Simulation summary

Pd₄KAs₂ [No. 166]; r2SCAN; ρ: 7.27 g/cm^3; decomposition energy (negative if stable): 36 meV/atom; energy of cohesion: 3.70 eV/atom; density of states at the Fermi energy: 0.56 per eV per atom
W₅Nb₂C₄O₂N₂ [No. 194]; r2SCAN; ρ: 12.39 g/cm^3; decomposition energy (negative if stable): 88 meV/atom; energy of cohesion: 7.38 eV/atom; density of states at the Fermi energy: 0.23 per eV per atom
InLiO₂ [No. 141], interstitial H atom (Hᵢ); r2SCAN, against HSE06's band edges; E_f(H_i⁺) at the VBM referenced to H₂(g): -1.54 eV
h-BN [No. 194], neutral B vacancy defect (Vac_B); r2SCAN+rVV10; total magnetic moment difference (cell with one vacancy minus perfect cell): 1 μB
CrB₂ [No. 59]; r2SCAN; average volume per atom: 8.1 Å³/atom; vs measured: CrB2 (P6/mmm): volume 7.82 Å³/atom (diffraction)
Ga₂Y₃CsTe₄ [No. 10]; r2SCAN+rVV10; average volume per atom: 36.0 Å³/atom
Sr3As2O6 [R3c]; r2SCAN; calculated Eg^dir: 3.20 eV
InCl [No. 121]; r2SCAN+rVV10, harmonic; lowest Γ-point optical phonon frequency (r2SCAN, negative if imaginary): 18 cm^-1; highest zone-centre mode frequency from r²SCAN, neglecting LO–TO splitting: 155 cm^-1; minimum r2SCAN phonon frequency at cell-doubling zone-boundary points (negative if imaginary): 18 cm^-1; r2SCAN most negative phonon frequency (0 if no imaginary modes): 0 cm^-1; r²SCAN maximum phonon frequency ω_max: 191 cm^-1; r2SCAN phonon frequency averaged over all modes: 86 cm^-1
K₂Si₃O₇ [No. 36]; r2SCAN; magnetic moment per atom: 0.00 Bohr magnetons per atom
CuYOBr₂ [No. 129]; HSE06; calculated Eg^dir: 3.23 eV; calculated band gap in the presence of spin-orbit coupling: 3.15 eV
BaPd5 [P6/mmm], (11-20) surface; r2SCAN; workfunction: 3.81 eV
Zr3Cd2B4 [P-3m1]; r2SCAN; G-modulus: 71 GPa; tensile modulus: 182 GPa
In₃BiSe₆ [No. 12]; r2SCAN+rVV10; formation energy: -0.60 eV/atom
GaCoGe(110) surface [No. 62], without spin polarization; r2SCAN (remark: perhaps lowered by a distortion); specific surface energy: 0.98 J/m2
ZnPbO₂ [No. 152]; HSE06; calculated bandgap: 2.91 eV
RbSc4S6 [C2/m]; r2SCAN; bulk modulus B: 55 GPa
H3P7O9 [P1]; r2SCAN+rVV10; self-trapped hole (STH) level above Ev: 1.48 eV; stabilisation energy of the self-trapped hole relative to the delocalised hole: 0.59 eV
Ga₄CuLi₃S₈ [No. 81]; HSE06; calculated bandgap: 3.30 eV
GdBaB₃C₃F [No. 64]; r2SCAN; bulk modulus B: 138 GPa
Er₂SrTe₄ [No. 10]; r2SCAN+rVV10; energy to create one tellurium vacancy on a crystal facet: 4.12 eV
WAc₆O₁₂(213̄1) surface [No. 148], against: Si; r2SCAN+rVV10 (remark: about 0.3 eV less on a face of like energy); VBM depth below vacuum (semi-local functional): 5.47 eV; electron affinity (semilocal DFT): 2.05 eV
inverse perovskite SnLa₃N; r2SCAN; ρ: 6.84 g/cm^3; decomposition energy (negative if stable): -39 meV/atom; energy of cohesion: 5.11 eV/atom; density of states at the Fermi energy: 0.63 per eV per atom
Th4Ir3 [I-43d], (310) surface; r2SCAN; specific surface energy: 1.28 J/m2
Co₃Ta₂Si [No. 166]; r2SCAN; formation energy: -0.39 eV/atom